Computed values

Measurements on CdIn2Te4 (I-42m) find a highest zone-centre phonon of 169 cm⁻¹ (infrared reflectivity). DFT-r2SCAN predicts that defect chalcopyrite CdIn2Te4 [I-4] (remark: without LO-TO splitting) has a highest zone-center phonon of 172 cm-1. r2SCAN, at 300 K with vibrations gives VMn2O5 [C2/c, #15] a volume at 300 K with vibrations by r2SCAN of 12.28 Å³ per atom. DFT-r2SCAN gives Ru4MnSr10O20 [I4/mmm, #139] a density of 5.79 g/cm³, an energy above competing phases of 5 meV/atom, a cohesive energy of 5.38 eV/atom and a states at Fermi level of 0.20 per eV per atom. DFT-r2SCAN predicts that Ga2Ge2S5 [Pna21, #33] has a shear modulus of 19 GPa and a Young's modulus of 47 GPa. DFT-HSE06 predicts that Hf3SiO8 [I-42m, #121] has a magnetic moment of 0.00 μB/atom. DFT-r2SCAN predicts that In2Ba2Se5 [Pbca, #61] has a free path beyond which half of the heat is carried at 300 K by the Boltzmann equation in r2SCAN of 27.4 nm and a share of the heat-carrying phonons' scattering that is by four-phonon collisions at 300 K by the Boltzmann equation in r2SCAN of 6.5 %. DFT-r2SCAN predicts that Ta3KO8 [P21/c, #14] has a calculated band gap of 3.95 eV. DFT-HSE06 gives CdMg2O3 [P-3m1, #164] a volume of 10.5 Å³/atom. evGW0 from r2SCAN gives ZrNF [P21/c] a least direct gap by evGW0 of 4.17 eV. DFT-r2SCAN predicts that Sr5Ge3 [I4/mcm, #140] has a density of 4.14 g/cm³, an energy above competing phases of 7 meV/atom, a cohesive energy of 3.24 eV/atom and a states at Fermi level of 0.25 per eV per atom. r2SCAN+rVV10 gives GaSrGeH [P3m1, #156] a density of 5.08 g/cm³, an energy above competing phases of -51 meV/atom and a cohesive energy of 3.45 eV/atom. DFT-r2SCAN predicts that the (110) surface of B2 RhGa [Pm-3m] has a surface energy of 1.29 J/m2.